Task: estimate the DFT-r2SCAN result for tetragonal CaCrMnP₂ (space group I4̄m2, no. 119).
Answer: energy of formation -0.85 eV per atom

Task: estimate the DFT-r2SCAN result for ZrTaC (space group C2/m).
Answer: mean interband ε2 from 800 to 2500 nm 25

Q: What does DFT-r2SCAN give for ZrRh3B (space group Pm-3m)?
A: The field gradient Vzz (Zr) is 0.00 ×10²¹ V/m², the field gradient Vzz (Rh) is -3.69 ×10²¹ V/m², the field gradient's asymmetry (Rh) is 0.00 and the field gradient Vzz (B) is 0.00 ×10²¹ V/m².

Task: estimate the DFT-r2SCAN result for Ba4Mg (space group I4/mmm).
Answer: mean Bader basin volume (Ba) 58.5 Å³ and mean Bader basin volume (Mg) 55.0 Å³

Task: estimate the DFT-r2SCAN result for monoclinic Pd₄Pt₃Cu₂ (space group C2/m, no. 12).
Answer: interband ε2 (3 eV) 11 and interband ε2 (5 eV) 4.6

Q: What does DFT-r2SCAN give for orthorhombic CaPdZn₃ (space group Cmcm, no. 63)?
A: The nearest neighbours (Zn–Zn) is 2.49 Å, the nearest neighbours (Pd–Zn) is 2.58 Å and the nearest neighbours (Ca–Zn) is 3.01 Å.

Q: What does r2SCAN+U give for monoclinic potassium tetrafluorocobaltate(II) (space group C2/m, no. 12)?
A: The net moment is 0.00 μB per atom.

Task: estimate the DFT-r2SCAN result for orthorhombic La₂Pd₃Ga₂ (space group Cmcm, no. 63).
Answer: shear modulus 15.8 GPa, Young's modulus 44.9 GPa, Poisson ratio 0.42, density 8.24 g/cm³, hydrostatic bulk modulus 92.5 GPa and universal anisotropy index 9.9

Q: What does r2SCAN+rVV10 give for monoclinic Sb₄As₃Se (space group Pm, no. 6)?
A: The width of hyperbolic range is 0.00 eV and the mean interband ε2 from 800 to 2500 nm is 64.

Task: estimate the DFT-r2SCAN result for orthorhombic Eu₂BiVO₆ (space group Cmc2₁, no. 36).
Answer: energy above hull 52 meV/atom, cohesive energy 5.52 eV/atom, density 7.00 g/cm³ and formation energy with spin-orbit coupling -2.643 eV/atom

Q: What does r2SCAN+U give for monoclinic MgFeP₄O₁₂ (space group C2/c, no. 15)?
A: The energy above hull is 0.0 meV/atom and the density is 3.05 g/cm³.

Q: What does DFT-r2SCAN give for rhombohedral RbCu(CO₃)₂ (space group R3̄, no. 148)?
A: The site moments (Cu) is 1.01 μB and the site moments (O) is 0.12 μB.

Q: What does DFT-r2SCAN give for monoclinic SrRh₃P₂ (space group C2/m, no. 12)?
A: The mean Bader charge (Sr) is 1.36 e, the mean Bader charge (Rh) is -0.21 e and the mean Bader charge (P) is -0.37 e.

Q: What does DFT-r2SCAN give for monoclinic EuMg₂Al₂N₄ (space group Cm, no. 8)?
A: The net moment is 0.78 μB per atom.

Q: What does DFT-r2SCAN give for monoclinic Nb₈C₃N₂ (space group C2/m, no. 12)?
A: The colour CIELAB (L*) is 77, the colour CIELAB (a*) is -1, the colour CIELAB (b*) is 1 and the colour CIELAB (C*) is 2.

Q: What does DFT-r2SCAN give for orthorhombic Sr₂Ni₂In (space group Cmmm, no. 65)?
A: The permittivity at 633 nm (ε1) is -4.0 and the permittivity at 633 nm (ε2) is 15.

Q: What does r2SCAN+rVV10 give for Na2MgZr2Se6 (space group C2/m)?
A: The energy of formation is -1.53 eV per atom.

Task: estimate the r2SCAN+rVV10 result for Rb2Zn5Sb4 (space group Cmcm).
Answer: energy of formation -0.30 eV per atom

Q: What does r2SCAN+rVV10 give for tetragonal Cs₄Mg₃Cl₁₀ (space group I4/mmm, no. 139)?
A: The distance to the next valence band is 0.00 eV.

Q: What does r2SCAN+rVV10 give for monoclinic Ag₂MoO₂F₄ (space group C2/m, no. 12)?
A: The energy of formation is -1.78 eV per atom.

Task: estimate the r2SCAN+U result for cubic Rb₂CdNiF₆ (space group Fm3̄m, no. 225).
Answer: electrons per atom (filled shells, Rb 4p) 6.0, band centre from the valence band top (filled shells, Rb 4p) -8.22 eV, electrons per atom (filled shells, Cd 4d) 9.9, band centre from the valence band top (filled shells, Cd 4d) -5.93 eV, electrons per atom (filled shells, Ni 3d) 8.1 and band centre from the valence band top (filled shells, Ni 3d) -1.73 eV

Q: What does DFT-r2SCAN give for cubic TlTe₂O₆ (space group Fd3̄m, no. 227)?
A: The wavelength (dip in reflectance) is 560 nm and the reflectance (dip in reflectance) is 1 %.

Q: What does DFT-r2SCAN give for tetragonal Y₂Ta₂GeSi (space group P4mm, no. 99)?
A: The shear modulus is 62.4 GPa, the Young's modulus is 158 GPa, the Poisson ratio is 0.27, the density is 8.48 g/cm³, the hydrostatic bulk modulus is 112 GPa and the universal anisotropy index is 1.9.

Q: What does DFT-r2SCAN give for trigonal palladium metaarsenate (space group P3̄1m, no. 162)?
A: The largest spin moment within a sphere is 1.36 μB.
In the lab, it shows an ordered moment of 1.92 μB (for Pd, at 5 K, by neutron diffraction, on a powder).